DFT results

lithium metathioborate (LiBS2) (P3m1, no. 156) was studied in DFT-LDA, where its formation energy from the elements equals -0.66 eV per atom.
MnCoNi2 (F-43m, no. 216) was studied in DFT-LDA (remark: doubtful: it includes the strain energy of another functional's geometry), where its formation energy from the elements equals 0.23 eV per atom.
CoPt3Ni2Cu6 (Pmm2, no. 25) was studied in DFT (PBEsol), where its formation energy from the elements equals -0.04 eV per atom.
Within MACE-MPA-0 (machine-learned potential), TlSbZr2O6 (Amm2, no. 38) is found to have a formation energy from the elements of -2.52 eV per atom.
Within DFT (PBEsol), ZrWGe2Si2 (C2, no. 5) is found to have a formation energy from the elements of -0.35 eV per atom.
Within PBE+U, Na6TiMn2F18 (P-3m1, no. 164) is found to have a formation energy from the elements of -3.02 eV per atom.
Within rSCAN, PbSiCSn (P3m1) (remark: doubtful: it includes the strain energy of another functional's geometry) is found to have a formation energy from the elements of 0.56 eV per atom.
Within DFT (PBEsol), KNbO3 (Amm2) is found to have a formation energy from the elements of -2.61 eV per atom. When it is measured, the formation enthalpy is -1336 kJ/mol (orthorhombic perovskite, powder, 298 K, oxide melt solution calorimetry with thermochemical cycle).
AgDyO2 (I4_1/amd, no. 141) was studied in SevenNet-0 (machine-learned potential), where its formation energy from the elements equals -2.21 eV per atom.
Within vdW-DF, ZrPtGe (P-43m, no. 215) (remark: doubtful: it includes the strain energy of another functional's geometry) is found to have a formation energy from the elements of -0.51 eV per atom.
Within PET-OMAD-S+D3(BJ) (machine-learned potential), ZnSnN2 (P3m1) is found to have a formation energy from the elements of -0.04 eV per atom.
Within PET-OMat-S (machine-learned potential), LiInCl2 (P4/mmm, no. 123) is found to have a formation energy from the elements of -1.26 eV per atom.
Within vdW-DF-cx, Pb3AsPO8 (R3m) (remark: doubtful: it includes the strain energy of another functional's geometry) is found to have a formation energy from the elements of -1.61 eV per atom.
Within MACE-MPA-0 (machine-learned potential), HgZn3S3Te (Cm) is found to have a formation energy from the elements of -0.50 eV per atom.
Within PET-MAD-S 1.6 (machine-learned potential), ZnHF (F-43m, no. 216) is found to have a formation energy from the elements of -0.88 eV per atom.
beta-LaSc3B4O12 (R32) was studied in DFT-LDA (remark: doubtful: it includes the strain energy of another functional's geometry), where its formation energy from the elements equals -3.39 eV per atom.
Within DFT (PBE), Na2W3O9 (P-3m1) (remark: doubtful: it includes the strain energy of another functional's geometry) is found to have a formation energy from the elements of -2.24 eV per atom.
Within DFT (PBEsol), Cu3In2AlO6 (C2/m, no. 12) is found to have a formation energy from the elements of -1.45 eV per atom.
Within r2SCAN meta-GGA, hafnium titanate (HfTiO4) (P-42_1m, no. 113) is found to have a formation energy from the elements of -3.61 eV per atom. In experiments on HfTiO4 (orthorhombic alpha-PbO2 type, disordered, Pbcn), the formation enthalpy is -2034 kJ/mol (powder, 298 K, oxide-melt solution calorimetry with tabulated oxide enthalpies).
Within MACE-MPA-0 (machine-learned potential), BaSrHfTiO6 (Pmm2, no. 25) is found to have a formation energy from the elements of -3.39 eV per atom.
Within DFT-LDA, silicon carbide (SiC) (P6_3mc, no. 186) (started as P63mc (form 1)) (remark: doubtful: it includes the strain energy of another functional's geometry) is found to have a formation energy from the elements of -0.27 eV per atom. When SiC (phase not stated) is measured, the formation enthalpy is -62.76 kJ/mol (298 K).
Within DFT (PBE), lanthanum tantalate (LaTaO4) (Cmmm, no. 65) (remark: doubtful: it includes the strain energy of another functional's geometry) is found to have a formation energy from the elements of -2.98 eV per atom.
Within PBE+D3(BJ), zinc silicon nitride (ZnSiN2) (R3m, no. 160) (remark: doubtful: it includes the strain energy of another functional's geometry) is found to have a formation energy from the elements of -0.56 eV per atom.
In6As5Sb (P3m1) was studied in r2SCAN meta-GGA (remark: doubtful: it includes the strain energy of another functional's geometry), where its formation energy from the elements equals -0.35 eV per atom.
Within rev-vdW-DF2, Re2SSeTe2 (P3m1, no. 156) is found to have a formation energy from the elements of 0.02 eV per atom.
NbMoSeSTe2 (P3m1, no. 156) was studied in PET-OMat-S (machine-learned potential) (remark: doubtful: it includes the strain energy of another functional's geometry), where its formation energy from the elements equals -0.55 eV per atom.
Within MS2, W2TeO9 (P4/mmm, no. 123) (remark: doubtful: it includes the strain energy of another functional's geometry) is found to have a formation energy from the elements of -1.73 eV per atom.
Within PET-OMAD-S (machine-learned potential), CuAu-ordered InGaP2 (P-4m2, no. 115) is found to have a formation energy from the elements of -0.28 eV per atom.
Zr2SiAs (Pmn2_1, no. 31) was studied in PBE+rVV10L, where its formation energy from the elements equals -0.89 eV per atom.
Within DFT-LDA, ZrSSe (P3m1, no. 156) (remark: doubtful: it includes the strain energy of another functional's geometry) is found to have a formation energy from the elements of -1.56 eV per atom.
RuPdGe2 (P2_1, no. 4) was studied in DFT (PBEsol), where its formation energy from the elements equals -0.38 eV per atom.
Within SevenNet-0+D3(BJ) (machine-learned potential), titanium orthosilicate (TiSiO4) (F222, no. 22) is found to have a formation energy from the elements of -2.91 eV per atom.